Computed values

We ran PET-OMat-S (machine-learned potential) on CaYTeSe in R3m (remark: without LO-TO splitting) and found that its highest zone-center phonon frequency is 187 cm⁻¹.
When Rb3CuI2 in Immm is calculated with PBEsol, the volume is 47 Å³ per atom.
When PbLu2Cl2 in R-3m, No. 166 is calculated with rVV10 (remark: without LO-TO splitting), the highest zone-center phonon frequency is 201 cm⁻¹.
As measured, In0.5Ga0.5N (alloy, wurtzite, P63mc) has a band gap of 1.75 eV (film, 295 K, optical absorption). When InGaN2 in R-3m is calculated with PBEsol+D3(BJ), the calculated band gap is 0.5 eV.
When Li3PSe4 in I-42m, No. 121 is calculated with PBEsol, the volume is 23 Å³ per atom.
We ran r2SCAN+D3(BJ) on MoTiSSe3 in P3m1, No. 156 (-0.8% (0001) biaxial strain) and found that its strain normal to the (0001) plane is 0.362 %.
We ran HSE12 on Ga2SrS2Se2 in Cccm, No. 66 and found that its calculated smallest direct gap is 3.651 eV, its hole mass (harmonic mean over directions) is 0.718 m_e, its shear modulus (Hill average) is 21.47 GPa, its Young's modulus (Hill average) is 53.42 GPa, its Poisson's ratio (Hill average) is 0.244 and its longitudinal speed of sound in a polycrystal is 3.903 km/s.
We ran PBEsol+D3 on Be3ZnSe4 in P-43m (+1% biaxial strain in the (110) plane) and found that its calculated band gap is 2.7 eV.
When Cd3Hg2Zn2Te7 in R3m is calculated with r²SCAN, the formation energy is -0.4 eV per atom.
When ZnTi in P4/nmm, No. 129 is calculated with HISS, the lowest optical phonon at the zone centre (negative if imaginary) is 159.1 cm⁻¹.
When ordered Sr0.5Ca0.5NbNO2 in I4mm, No. 107 is calculated with PBEsol+DMFT, the largest lasting moment of a d shell in the paramagnet is 0.036 μB and the largest instantaneous moment of a d shell is 1.453 μB.
We ran LDA on AlGa2Ir3 in P4/mmm, No. 123 (-0.75% (001) biaxial strain) and found that its volume is 13 Å³ per atom.
Experimentally, BaO (Fm-3m) at ambient pressure has a band gap of 4.2 eV (single crystal). We ran LDA on rock-salt BaO (under 8 GPa pressure) and found that its calculated band gap is 1.3 eV.
We ran PET-OMAD-S+D3(BJ) (machine-learned potential) on ordered AgZnAl0.5Ga0.5Te3 in P1, No. 1 and found that its volume is 28 Å³ per atom.
As measured, CoGa (Pm-3m) has a volume of 11.98 Å³/atom (diffraction). We ran LDA on B2 CoGa in Pm-3m and found that its volume is 11 Å³ per atom.
We ran HSE06 on Fe2Sr2OS2Br2 in I4/mmm, No. 139 (remark: doubtful) and found that its calculated band gap is 0.5 eV.
When ordered Hf0.5Zr0.5MoGe in I4mm, No. 107 is calculated with HISS, the lowest optical phonon at the zone centre (negative if imaginary) is 109.9 cm⁻¹.
We ran PBEsol on ScRbGeCl6 in P312, No. 149 (-0.75% (10-10) biaxial strain) and found that its calculated band gap is 3.1 eV.
We ran GFN1-xTB (tight binding) on CdPb6STe6 in R3m, No. 160 (remark: without LO-TO splitting) and found that its highest zone-center phonon frequency is 251 cm⁻¹.
We ran TPSS on ordered In0.75Al0.25Sb0.25P0.75 in Pm, No. 6 (remark: doubtful: the gap is so narrow that the bands may be crossed or inverted) and found that its calculated band gap is 0.0 eV.
We ran r²SCAN on Si2GeSSe5 in P3m1, No. 156 and found that its mean electron effective mass is 0.37 electron masses.
When Na2Fe2OTe2 in I4/mmm is calculated with r²SCAN (remark: without LO-TO splitting), the highest zone-center phonon frequency is 305 cm⁻¹.
We ran HSEsol on GaMn in P213, No. 198 (under 15 GPa pressure) and found that its net magnetic moment is 1.6 μB per atom.
When NiIrTa in P63/mmc, No. 194 is calculated with PBEsol, the resistivity times mean free path, ρλ (in the basal plane) is 39.57 10⁻¹⁶ Ω m², the resistivity times mean free path, ρλ (along c) is 18.08 10⁻¹⁶ Ω m², the Poisson's ratio (Hill average) is 0.334, the longitudinal speed of sound in a polycrystal is 5.033 km/s, the transverse speed of sound in a polycrystal is 2.513 km/s and the elastic Debye temperature is 349.9 K.
We ran PET-MAD-S 1.6+D3(BJ) (machine-learned potential) on NbTaBaO6 in Cm, No. 8 (uniaxial strain ∥ [001]: +1.5%) and found that its volume is 16 Å³ per atom.
When Ge2N2S in I4/mmm is calculated with r²SCAN (remark: doubtful; without LO-TO splitting), the highest zone-center phonon frequency is 686 cm⁻¹.
We ran HSE06 on MgSn2Pb2Te5 in R3m, No. 160 and found that its calculated smallest direct gap is 0.735 eV and its hole mass (harmonic mean over directions) is 0.115 m_e.
When Al5N2AsSb2 in R3m, No. 160 is calculated with HISS (remark: doubtful: it relaxed to a cell whose proportions differ from the given one's by over 8%), the density of states within about 0.2 eV of the Fermi level is 0.130 states/eV per atom.
When AgLaO2 in P63/mmc, No. 194 is calculated with HSE06, the calculated band gap is 4.2 eV.
When BaIn2PbCl6 in R3 (on the lattice of SrIn2PbCl6) is calculated with PET-MAD-S 1.6 (machine-learned potential) (remark: without LO-TO splitting), the highest zone-center phonon frequency is 238 cm⁻¹.
We ran PBEsol on YAgCs2Cl6 in Fm-3m, No. 225 and found that its calculated smallest direct gap is 4.046 eV.
We ran r2SCAN+rVV10 on SnSTe in P-6m2, No. 187 (in the unit cell of TiSTe) (remark: without LO-TO splitting) and found that its highest zone-center phonon frequency is 342 cm⁻¹.